Simulation summary

## CaYC4 in Cmmm, +2% uniaxial strain along [001]
r2SCAN+D3(BJ) results
volume: 15 Å³/atom

## SnGe<sub>3</sub>S<sub>2</sub>Se<sub>2</sub> in R3m
DFT-r2SCAN results
remark: doubtful: it relaxed to a cell whose proportions differ from the given one's by over 8%
hole mass (harmonic mean over directions): 0.355 m_e
shear modulus (Hill average): 18.02 GPa
Young's modulus (Hill average): 44.71 GPa
elastic constant C11: 88.73 GPa
elastic constant C12: 27.96 GPa

## Mg<sub>2</sub>Si (dimagnesium silicide) in Fm-3m, [001], [110] shear strain component = +3%
DFT-PBEsol results
theoretical band gap: 0.0 eV
experimental value: unstrained Mg2Si (Fm-3m): band gap = 0.77 eV (extrapolated to 0 K)

## ordered Rh2Al0.5Ga0.5Si2 in C2/m
DFT-PBEsol results
formation energy: -0.7 eV/atom

## MoN<sub>2</sub>F<sub>4</sub> in P-1, uniaxial strain ∥ [100]: +0.8%
r2SCAN+rVV10 results
magnetic moment: 0.3 μB/atom

## Ca<sub>3</sub>Cu<sub>2</sub>Zn<sub>2</sub>P<sub>4</sub> in P-3m1
DFT-r2SCAN results
theoretical band gap: 0.2 eV

## Ag<sub>4</sub>Au<sub>2</sub>TaNbS<sub>8</sub> in P-4m2, ε<sub>biax</sub> = -1% in the (001) plane
SevenNet-0+D3(BJ) (machine-learned potential) results
lowest optical phonon at the zone centre (negative if imaginary): -34.39 cm⁻¹

## ordered Ta<sub>0.5</sub>Nb<sub>0.5</sub>Pt in C2/m
DFT-HSE06 results
volume: 16 Å³/atom

## Ba2SrCaTa2O9 in P-3m1
DFT-PBEsol results
mean electronic relative permittivity: 4.544
long-wavelength refractive index (mean over directions): 2.132
birefringence (extraordinary less ordinary index): -0.033

## Sc2InAl3N6 in P3m1
DFT-r2SCAN results
remark: doubtful
lattice thermal conductivity along the c axis at 300 K: 6.760 W/(m K)

## FeBi<sub>2</sub> in I4/mcm
DFT-HSE06 results
theoretical band gap: 0.0 eV

## LaClBrI in R3m
rVV10 results
elastic constant C13: 12.05 GPa
elastic constant C33: 20.57 GPa
elastic constant C44: 8.73 GPa
Poisson's ratio (Hill average): 0.422

## ZrCuSiP in P4/nmm
r2SCAN+rVV10 results
volume: 15 Å³/atom

## Zr<sub>3</sub>S<sub>5</sub>Te in P3m1
r2SCAN+D3(BJ) results
formation energy: -1.7 eV/atom

## B4PAs2Sb in R3m, -0.5% biaxial strain in the (11-20) plane
DFT-r2SCAN results
volume: 14 Å³/atom

## BaFCl in P4/nmm, on the lattice of EuFCl
PBEsol+U results
theoretical smallest direct gap: 4.741 eV